C22H24S2 (space group P-1, triclinic) (under 1.5 GPa) was studied in M08-SO, where its theoretical bandgap equals 5.6 eV.
Within WC, NaLiTiTeO6 (space group R3, rhombohedral) (remark: doubtful: it includes the strain energy of another functional's geometry) is found to have an E_f of -2.0 eV atom⁻¹.
Within r2SCAN, CaPdAgSn2 (space group I-4m2) is found to have a density ρ of 6.904 g cm⁻³, a ⟨d_NN⟩ of 2.860 Å, a unit-cell parameter a of 4.580 Å, a c-axis lattice parameter of 11.28 Å and a mean bond length between the Sn site and its 5 nearest neighbours of 2.715 Å.
K2HgSe2 (space group C2/m, monoclinic) was studied in r2SCAN+D4, where its E_f equals -1.0 eV atom⁻¹.
Within r2SCAN, orthorhombic IrSi (+1.5% uniaxial strain parallel to [010]) is found to have an atomic volume of 14 Å³ per atom. Measurements on unstrained IrSi (Pnma) find a volume of 13.99 Å³/atom (diffraction).
Within PBEsol, Na3MoO4 (space group I-42m) (on the lattice of Na3CrO4) is found to have a net magnetization of 0.1 μB per atom.
Within r2SCAN+D3(BJ), TeAsI (space group P21/m, monoclinic) is found to have an average electron effective mass of 0.24 m_0.
FrK2AgAu2P2 (space group C2/m) was studied in PBEsol, where its E_f equals -0.4 eV atom⁻¹.
Zr4MoGa3 (space group I4/mcm, tetragonal) (under 16 GPa) was studied in HSE12s, where its theoretical bandgap equals 0.0 eV.
NiPdIn2 (space group Pmm2, orthorhombic) (+1% biaxial strain parallel to (001)) was studied in r2SCAN+rVV10, where its near-Fermi-level density of states (DOS, window half-width ≈ 0.4 eV) equals 0.395 states/eV per atom, its total energy per atom referenced to zero strain equals 2.029 meV atom⁻¹ and its average in-plane stress (σ_xx + σ_yy)/2 (tensile > 0) equals 1.897 GPa.
Within HSE06+D3(BJ), PdNb2Se6 (space group C2/m, monoclinic) (-0.5% biaxial strain parallel to (100)) is found to have a near-Fermi-level density of states (DOS, window half-width ≈ 0.2 eV) of 0.122 states/eV per atom.
Sn4Pb2STe5 (space group P3m1, trigonal) (+1.5% uniaxial strain parallel to [11-20]) was studied in MACE-MPA-0 (machine-learned potential), where its total energy per atom referenced to zero strain equals -0.013 meV atom⁻¹ and its uniaxial tensile stress (negative in compression) equals 0.548 GPa.
LaBi (space group P4/mmm, tetragonal) (under 1.5 GPa) was studied in TM, where its atomic volume equals 31 Å³ per atom.
Within PBEsol, YZrGe (space group P4/nmm) is found to have a stiffness matrix element C33 of 184.4 GPa, a stiffness matrix element C44 of 49.13 GPa, a Poisson's ratio ν_H in the Hill approximation of 0.279, a longitudinal sound speed in the polycrystalline material of 4.893 km/s, an aggregate shear-wave velocity V_S of 2.709 km/s and a θ_D from the mean sound velocity of 318.9 K.
CB4Cl6O (space group R3m, rhombohedral) (under 0.5 GPa) was studied in r2SCAN+D3(BJ), where its atomic volume equals 20 Å³ per atom. Experiment gives CB4Cl6O (R3m) at ambient pressure a volume of 22.69 Å³/atom (292 K, diffraction).
Within rev-vdW-DF2, AlGa3Te3Se (space group Cm) (+0.5% biaxial strain in the (001) plane) is found to have a theoretical min. direct gap of 0.487 eV.